Calculated properties

We ran DFT (r2SCAN) on Fe3GaB [C2/m] and found that its density is 7.47 g/cm³, its energy above competing phases is 84 meV/atom, its cohesive energy is 4.71 eV/atom and its states at Fermi level is 0.37 per eV per atom.

When β-MoSi2 is calculated with DFT (r2SCAN), the elongation of the equilibrium shape is 1, the flatness of the equilibrium shape is 1, the share of the equilibrium shape on its main form of face is 46 %, the mean surface energy of the equilibrium shape is 2.128 J/m², the formation energy of a 5 nm particle is -0.221 eV per atom and the sphericity of the equilibrium shape is 0.97.

We ran DFT (r2SCAN) on Cr2C [Pnnm] and found that its shear modulus is 107 GPa and its Young's modulus is 250 GPa.

When α-SrSiO3 (pH: 7) is calculated with a Pourbaix diagram (r2SCAN, with tabulated energies of ions and oxides), the driving force to decompose in water at pH 7 and 1.23 V is 0.16 eV per atom, the share of its atoms other than O and H that dissolve or leave as gas at pH 7 and 1.23 V is 100 % and the volume of the solids with oxygen that it turns into at pH 7 and 1.23 V, over its own is 0.0.

We ran r2SCAN+U+rVV10 on CuC4H4O4·H2O [Pmn21] and found that its bulk modulus is 22 GPa.

When TmPtCuSi2 [P4/nmm] is calculated with DFT (r2SCAN), the mean energy of a set of vacancies is 1.50 eV.

We ran DFT (r2SCAN) on the MgCu2 Laves phase(100) surface and found that its surface energy is 1.4 J/m2.

We ran DFT (r2SCAN) on Pt7B3 [P63mc] and found that its density is 17.88 g/cm³, its energy above competing phases is 85 meV/atom, its cohesive energy is 6.02 eV/atom and its states at Fermi level is 0.37 per eV per atom.